| Compound | Symmetry | System | experiment | Method | Remark | Result |
|---|---|---|---|---|---|---|
| Bi4Pb2ZnHg | I-4, no. 82 | - | - | DFT (LDA) | - | calculated E_gap 0.00 eV |
| nickel stannate (NiSnO3) | R-3, no. 148 | - | - | vdW-DF2 | - | net magnetic moment μ 0.40 μB per atom |
| gallium(III) nitride (GaN) | R3m, no. 160 | - | GaN (P63mc): band gap 3.39 eV (bulk) | vdW-DF-cx | - | calculated E_g (direct) 1.729 eV |
| silver gallium diselenide (AgGaSe2) | P-4m2, no. 115 | - | AgGaSe2 (I-42d): formation enthalpy -239.4 kJ/mol (298 K, EMF) | GAM | - | E_f -0.39 eV per atom |
| Ca4OS3 | Pmn21 | +3.6% shear strain between [100] and [010] | - | PET-MAD-S 1.6 (machine-learned potential) | - | lowest Γ-point phonon frequency excluding acoustic modes (imaginary reported as negative) 46.59 cm-1 |
| InRbO2 | R3m, no. 160 | - | - | DFT (r2SCAN) | - | mass per unit volume 6.162 g/cc; average distance from each atom to its closest neighbor 2.380 Å; cell parameter a 3.336 Å; unit-cell parameter c 19.48 Å; ⟨d⟩ from the Rb site to its 6 NNs 2.858 Å |
| epsilon-Ti2N | P42/mnm | +1.5% uniaxial strain along [110], other dimensions held | - | DFT (r2SCAN) | - | lowest Γ-point phonon frequency excluding acoustic modes (imaginary reported as negative) 77.78 cm-1 |
| HgPb3Te4 | Cmmm, no. 65 | - | - | DFT (PBEsol) | - | E_f -0.26 eV per atom |
| GaAl4P5 | I-4 | +1.6% biaxial strain in the (001) plane, other dimensions held | - | hybrid DFT (HSE06) | - | calculated E_g (direct) 2.923 eV |
| LaPtIrP2 | I-4m2 | - | - | DFT (PBEsol) | - | elastic stiffness coefficient c33 133.5 GPa; elastic stiffness coefficient c44 7.11 GPa; orientationally averaged unscreened plasma frequency 3.718 eV; ħω_p,ab 3.871 eV; intraband plasma energy for polarisation parallel to the c axis 3.393 eV; direction-averaged resistivity scaling figure of merit (ρ_0λ) 14.92 10⁻¹⁶ Ω m² |
| ReTiSeTe3 | P3m1, no. 156 | at the lattice parameters of TiZrSeTe3 | - | DFT (LDA) | - | DOS within ~0.2 eV of E_F 0.655 states/eV per atom |
| GaSnCsF6 | P1, no. 1 | -1.2% uniaxial strain parallel to [001] | - | DFT (r2SCAN) | doubtful; without LO-TO splitting | highest Γ-point phonon frequency 569 cm-1 |
| ilmenite-type zinc metastannate | - | - | band gap 3.7 eV (powder, optical absorption) | hybrid DFT (HSE06) | - | calculated E_g (direct) 3.495 eV |
| Zr3SSe5 | P3m1 | - | - | M08-SO | - | calculated E_g (direct) 4.072 eV |
| Nb4Si3GeS4 | I-42m, no. 121 | - | - | r2SCAN+rVV10 | - | DOS within ~0.4 eV of E_F 0.431 states/eV per atom |
| Lu2Ba3Se6 | I4/mmm, no. 139 | - | - | MACE-MPA-0 (machine-learned potential) | - | bulk elastic modulus 41 GPa |
| LuYLaF3Br6 | Cm, no. 8 | - | - | rev-vdW-DF2 | doubtful | hole conductivity effective mass (directional harmonic mean) 1.902 m0 |
| VWAuPt | Pmmm | on the lattice of VWRhPt | - | DFT (PBEsol) | doubtful: a reported test of magnetic order or of stability may not show what is said of it | electron-phonon interaction constant lambda 0.783; mean free path l_e of conduction electrons at 300 K 3.555 nm |
| VCu2Te3S | Cm, no. 8 | - | - | PBEsol+DMFT | - | maximum long-time d-shell magnetic moment in the paramagnetic phase 0.104 μ_B; largest instantaneous d-shell moment m_inst 1.836 μ_B; quasiparticle mass enhancement 1.042 |
| Ga2NiBa | R-3m, no. 166 | - | - | DFT (r2SCAN) | - | mean atomic volume 22.6 Å3/atom |
| SnHgCu2Se3Te | Cm, no. 8 | (010)-plane biaxial strain: -0.5% | - | DFT (r2SCAN) | - | mean atomic volume 25.9 Å3/atom |
| CuAuCl6 | R-3, no. 148 | - | - | DFT (r2SCAN) | without LO-TO splitting | highest Γ-point phonon frequency 299 cm-1 |
| Cs2H2SSe | Pm | - | - | WC | - | hole conductivity effective mass (directional harmonic mean) 1.023 m0 |
| Mg2Sc2MoWO8 | C2/m | at 10 GPa | - | DFT (r2SCAN) | not the ground state | net magnetic moment μ 0.00 μB per atom |
| LiRbKAs | F-43m | - | - | DFT (PBEsol) | - | mean atomic volume 31.5 Å3/atom |
| RhIrNb2 | P4/mmm, no. 123 | - | - | SevenNet-0 (machine-learned potential) | - | mean atomic volume 16.2 Å3/atom |
| CuCdOS | P4/nmm, no. 129 | (100)-plane biaxial strain: +0.75% | - | DFT (PBEsol) | - | DOS within ~0.2 eV of E_F 0.309 states/eV per atom; strain energy E_s 0.570 meV atom⁻¹; mean in-plane stress (negative in compression) 0.821 GPa |
| AlB2-type niobium diboride | - | - | - | DFT (r2SCAN) | - | c-axis resistivity scaling figure of merit (ρ_0λ) 5.865 10⁻¹⁶ Ω m² |
| SrAlGaB2O7 | R3 | -3% biaxial strain in the (0001) plane | - | MACE-MPA-0 (machine-learned potential) | - | mean atomic volume 14.2 Å3/atom |
| NiAs-type MgTe | P63/mmc | -1.5% biaxial strain in the (11-20) plane | - | DFT (r2SCAN) | without LO-TO splitting | highest Γ-point phonon frequency 316 cm-1 |
| AlCu2BaS4 | I-42m, no. 121 | - | - | PET-OMAD-S (machine-learned potential) | - | E_f -0.97 eV per atom |
| Sn2Au3AgPd6 | Cm, no. 8 | - | - | hybrid DFT (HSE06) | - | E_f -0.43 eV per atom |